Computed values

## YLF (LiYF4)
PET-MAD-S 1.6+D3(BJ) (machine-learned potential) results
volume per atom: 12 Å³/atom
experimental value: volume = 11.93 Å³/atom (diffraction)

## Y2HfP3 [C2/m]
r²SCAN results
volume per atom: 21 Å³/atom

## IrCo2Pt [R-3m]
r²SCAN results
volume per atom: 13 Å³/atom

## TaSn2 [I4/mcm]
r2SCAN+SOC results
volume per atom: 22 Å³/atom
experimental value: TaSn2 (Fddd): volume = 22.04 Å³/atom (diffraction)

## BiTaO4 [Cm]
HSE06 results
volume per atom: 15 Å³/atom
experimental value: BiTaO4 (Pnna): volume = 13.72 Å³/atom (diffraction)

## Sn5Se5S [C2/m]
PBEsol results
volume per atom: 26 Å³/atom

## HfZr3O8 [I-42m]
M06-SX results
volume per atom: 11 Å³/atom

## Ni3Cu5In4 [P-3m1]
PET-OMat-S (machine-learned potential) results
volume per atom: 15 Å³/atom

## KBiSSe [Cm]
PET-MAD-S 1.6 (machine-learned potential) results
volume per atom: 29 Å³/atom

## Fe13Co3 [P4/mmm]
r²SCAN results
volume per atom: 12 Å³/atom

## Y3RuAl3Sn2 [P-62m]
PBEsol results
volume per atom: 21 Å³/atom

## Sc4Al2As5Se [P1]
SOGGA results
volume per atom: 19 Å³/atom